WC gives SiSn [Pmma] (remark: without LO-TO splitting) a highest optical phonon frequency at Γ of 408 1/cm. MACE-MPA-0 (machine-learned potential) predicts that NbTaV2Si4 [Pmmm] (remark: without LO-TO splitting) has a highest optical phonon frequency at Γ of 354 1/cm. MACE-MPA-0 (machine-learned potential) gives PbGe2SiTe5 [Cm] (remark: without LO-TO splitting) a highest optical phonon frequency at Γ of 241 1/cm. MACE-MPA-0 (machine-learned potential) predicts that Co4WTi [F-43m] (remark: without LO-TO splitting) has a highest optical phonon frequency at Γ of 356 1/cm. PET-MAD-S 1.6 (machine-learned potential) gives B2AlP2As [P3m1] (+2.4% uniaxial strain along [0001]) (remark: without LO-TO splitting) a highest optical phonon frequency at Γ of 715 1/cm. PBEsol gives RhCu3 [Cmmm] (+1.5% biaxial strain in the (001) plane) (remark: without LO-TO splitting) a highest optical phonon frequency at Γ of 265 1/cm. Experimentally, unstrained La2O3 (P-3m1) has a highest zone-centre phonon of 408 cm⁻¹ (single crystal, Raman spectroscopy). PBEsol predicts that hexagonal La2O3 [P-3m1] (+3% biaxial strain in the (0001) plane, other dimensions held) (remark: without LO-TO splitting) has a highest optical phonon frequency at Γ of 421 1/cm. In experiments on LiF (Fm-3m), the highest zone-centre phonon is 305.2 cm⁻¹. PBEsol gives LiF [Fm-3m] (remark: without LO-TO splitting) a highest optical phonon frequency at Γ of 315 1/cm. PBEsol predicts that an atomically thin sheet of PbBrI (remark: without LO-TO splitting) has a highest optical phonon frequency at Γ of 133 1/cm. GFN1-xTB (tight binding) gives Ga5AlAs6 [Cm] (remark: without LO-TO splitting) a highest optical phonon frequency at Γ of 325 1/cm. Measurements on C (diamond, Fd-3m) find a highest zone-centre phonon of 1332.3 cm⁻¹ (triply degenerate, only first-order mode, Raman). PBE predicts that C [Cmcm] (remark: without LO-TO splitting) has a highest optical phonon frequency at Γ of 1322 1/cm. PBEsol gives SnWO5 [Pmc21] (+1% uniaxial strain along [001]) (remark: without LO-TO splitting) a highest optical phonon frequency at Γ of 1016 1/cm. r2SCAN predicts that NiCoTe2 [P-3m1] (+2% uniaxial strain along [0001]) (remark: without LO-TO splitting) has a highest optical phonon frequency at Γ of 183 1/cm. PBE predicts that CeOSe [F-43m] (remark: without LO-TO splitting) has a highest optical phonon frequency at Γ of 217 1/cm. LDA gives SnPbSeTe [R3m] (remark: without LO-TO splitting) a highest optical phonon frequency at Γ of 126 1/cm. EAM (force field) gives Ni2PtCoFe4 [P4/mmm] (remark: without LO-TO splitting) a highest optical phonon frequency at Γ of 294 1/cm. PBEsol predicts that BiTlS2 [R-3m] (-3.6% uniaxial strain along [11-20], other dimensions held) (remark: without LO-TO splitting) has a highest optical phonon frequency at Γ of 247 1/cm. PET-OMat-S (machine-learned potential) gives HfSiSe [P4/nmm] (+1% biaxial strain in the (001) plane) (remark: without LO-TO splitting) a highest optical phonon frequency at Γ of 328 1/cm. PET-MAD-S 1.6 (machine-learned potential) gives AlSc3N4 [Cmmm] (remark: without LO-TO splitting) a highest optical phonon frequency at Γ of 710 1/cm. SevenNet-l3i5 (machine-learned potential) predicts that LaHfNO2 [Imma] (remark: without LO-TO splitting) has a highest optical phonon frequency at Γ of 777 1/cm. PBE gives Al6NbTi [Cmmm] (-0.5% uniaxial strain along [100]) (remark: without LO-TO splitting) a highest optical phonon frequency at Γ of 381 1/cm. PBEsol predicts that an atomically thin sheet of TeMoO6 (remark: without LO-TO splitting) has a highest optical phonon frequency at Γ of 1025 1/cm. PBEsol gives Si5CGe4 [Imm2] (+0.5% biaxial strain in the (001) plane) (remark: without LO-TO splitting) a highest optical phonon frequency at Γ of 722 1/cm. PBEsol gives Na2SnPbI6 [P4/mmm] (at 3 GPa) (remark: without LO-TO splitting) a highest optical phonon frequency at Γ of 155 1/cm. As measured, unstrained Al2O3 (corundum, R-3c) has a highest zone-centre phonon of 751 cm⁻¹ (ceramic, Raman backscattering). PET-OMAD-S (machine-learned potential) gives Al2O3 [R3m] (-2% biaxial strain in the (0001) plane) (remark: without LO-TO splitting) a highest optical phonon frequency at Γ of 949 1/cm. rev-vdW-DF2 gives TaNbS4 [P-6m2] (remark: without LO-TO splitting) a highest optical phonon frequency at Γ of 399 1/cm. SevenNet-l3i5 (machine-learned potential) predicts that TiSiN2O [Cc] (remark: without LO-TO splitting) has a highest optical phonon frequency at Γ of 932 1/cm. PBE+D3(BJ) predicts that HgCdH3F [Amm2] (remark: without LO-TO splitting) has a highest optical phonon frequency at Γ of 1889 1/cm. LDA gives α-Ti [P6_3/mmc] (-2.4% biaxial strain in the (0001) plane) (remark: without LO-TO splitting) a highest optical phonon frequency at Γ of 221 1/cm. SevenNet-0 (machine-learned potential) predicts that HfZrGe2 [P4/mmm] (remark: without LO-TO splitting) has a highest optical phonon frequency at Γ of 236 1/cm. PBEsol gives RuSi2 [Fm-3m] (on the lattice of CoSi2) (remark: without LO-TO splitting) a highest optical phonon frequency at Γ of 397 1/cm. PBEsol gives HgBe4SSe4 [Imm2] (remark: without LO-TO splitting) a highest optical phonon frequency at Γ of 588 1/cm.